First-principles data

When FeNi in P-6m2 (-1.6% strain applied along the [1-100] axis) is calculated with DFT-LDA, the magnetic moment is 1.45 μB/atom. Experiment gives unstrained FeNi (alloy, Fm-3m) a saturation moment per atom of 1.64 μB (magnetic induction).

When HfTiIr2Si4 in Pm (at 3 GPa) is calculated with r²SCAN, the longest distance from Hf to its first shell of neighbours is 2.982 Å and the change in volume is -1.679 %.

When AgLiCl2 in R-3m is calculated with DFT-LDA, the hole mass (harmonic mean over directions) is 0.876 m_e, the shear modulus (Hill average) is 14.33 GPa, the Young's modulus (Hill average) is 39.13 GPa, the elastic constant C11 is 65.07 GPa and the elastic constant C12 is 31.71 GPa.

We ran GGA-PBE on MgSe in P63mc and found that its lattice constant a is 4.242 Å, its lattice constant c is 34.53 Å, its density is 3.187 g/cm³, its mean distance to the nearest neighbour is 2.594 Å and its shortest distance from Mg to another atom is 2.591 Å. In experiments on MgSe (rock salt, Fm-3m), the density is 4.2 g/cm³.

We ran GGA-PBE on Ti2PN in P4/mmm and found that its density is 4.602 g/cm³, its mean distance to the nearest neighbour is 2.329 Å, its lattice constant a is 3.293 Å, its lattice constant c is 4.681 Å and its mean distance from the Ti site to its 6 nearest neighbours is 2.333 Å.

We ran optB88-vdW on tetragonal BaO2 in I4/mmm (+2% strain applied along the [100] axis) and found that its electron effective mass is 0.57 m_e.

When B2 TiRu in Pm-3m is calculated with r²SCAN, the bulk modulus is 231 GPa.

When Zn3SiO5 in P4/nmm (+1% biaxial strain in the (001) plane) is calculated with GGA-PBE, the electron effective mass is 0.27 m_e.

When fcc Ni (under 3 GPa) is calculated with GGA-PBE, the volume is 10.7 Å³/atom. As measured, Ni (Fm-3m) at ambient pressure has a volume of 10.94 Å³/atom (293 K, diffraction).

When Sn3SeTe2 in P-3m1 is calculated with GGA-PBE (remark: without LO-TO splitting), the highest zone-center phonon is 137 cm-1.

When Pb2GeSiO8 in Cmm2 (biaxially strained by +1.5% in the (010) plane, cell otherwise fixed) is calculated with HSE, the calculated band gap is 0.90 eV.

We ran PBE+D3(BJ) on CdPTe3 in C2/m (-2.25% strain applied along the [100] axis) and found that its calculated smallest direct gap is 0.490 eV.

We ran DFT-LDA on a free-standing 2D crystal of SbInSeTe2 (with the lattice vectors of SbBiSeTe2) and found that its calculated smallest direct gap is 0.595 eV.

When Y4AsO4Cl in P2/m (-0.5% strain applied along the [010] axis) is calculated with PBE0@PBE, the calculated band gap is 2.47 eV.

We ran PBE+D3(BJ) on BiSbS2I2 in Pmn21 (+0.5% strain applied along the [100] axis) and found that its lowest optical phonon at the zone centre (negative if imaginary) is 28.42 cm⁻¹.

When HfZrTaN3 in P-3m1 is calculated with MACE-MPA-0 (machine-learned potential), the formation energy is -1.52 eV/atom.

We ran GGA-PBEsol on NiTiGe in Pnma and found that its lattice constant a is 6.179 Å, its lattice constant b is 3.712 Å, its lattice constant c is 7.075 Å, its density is 7.336 g/cm³, its mean distance to the nearest neighbour is 2.425 Å and its shortest distance from Ni to its first shell of neighbours is 2.343 Å. Experiment gives it a = 6.244, b = 3.747, c = 7.147 Å (powder, experimental cell quoted from ICSD 53862, on the paper's own axes) and a density of 7.11 g/cm³ (NiTiSi type, 293 K, X-ray density, X-ray diffraction).

We ran r²SCAN on Hf2Zr3Ti3Si8 in Pmm2 (at 9 GPa) (remark: doubtful: the cell's symmetry or starting geometry may have kept it from a lower structure) and found that its density of states within about 0.4 eV of the Fermi level is 0.481 states/eV per atom.

We ran GGA-PBEsol on NiPtCoCu in Pmmm (-0.75% (100) biaxial strain) and found that its density of states at the Fermi level is 1.314 states/eV per atom, its mean Fermi velocity is 2.633 10⁵ m/s, its spin polarisation near the Fermi level is -61.18 % and its largest spin moment on one atom is 1.718 μB.

When ScInAl2N4 in Pm is calculated with MS2, the calculated band gap is 2.18 eV.

When SbVO4 in Cmmm is calculated with GGA-PBEsol, the volume is 11.0 Å³/atom.

When LaTi2Ga2Sb in P4mm (at 2 GPa) is calculated with SCAN, the density of states within about 0.2 eV of the Fermi level is 0.805 states/eV per atom.

When Sn3Mn3GeO8 in P1 is calculated with r²SCAN, the largest spin moment on one atom is 4.460 μB.

We ran revPBE+D3(BJ) on SnPbAs2 in R3m and found that its volume is 33.3 Å³/atom.

We ran GGA-PBE on hcp Cu (+1% (0001) biaxial strain) (remark: without LO-TO splitting) and found that its highest zone-center phonon is 244 cm-1.

We ran MACE-MPA-0 (machine-learned potential) on wurtzite InN in P63mc (+2% biaxial strain in the (0001) plane) and found that its energy relative to the unstrained cell is 8.656 meV/atom and its mean in-plane stress, positive in tension is 4.167 GPa.

When alpha-cristobalite SiO2 in P41212 (-1% uniaxial strain along [110]) is calculated with revTPSS, the calculated band gap is 5.87 eV. In the lab, unstrained SiO2 (phase not stated) shows a band gap of 9.0 eV (300 K).

We ran DFT-LDA on HfZrGe2O8 in Cmm2 and found that its electron effective mass is 0.45 m_e.

We ran GGA-PBEsol on Al3Cu2Ru5 in P2/m and found that its density of states within about 0.2 eV of the Fermi level is 1.045 states/eV per atom.

We ran GGA-PBE on ZnCr5As3 in P-3c1 and found that its magnetic moment is 0.00 μB/atom.

We ran DFT-LDA on a free-standing 2D crystal of GeIn2STe3 (with the lattice vectors of GeAs2STe3) and found that its mean distance to the nearest neighbour is 2.741 Å, its height between the outermost atoms is 10.26 Å and its mean distance from the In site to its 6 nearest neighbours is 2.848 Å.

We ran GGA-PBE on AlKF4 in I-4m2 and found that its static dielectric constant is 6.4.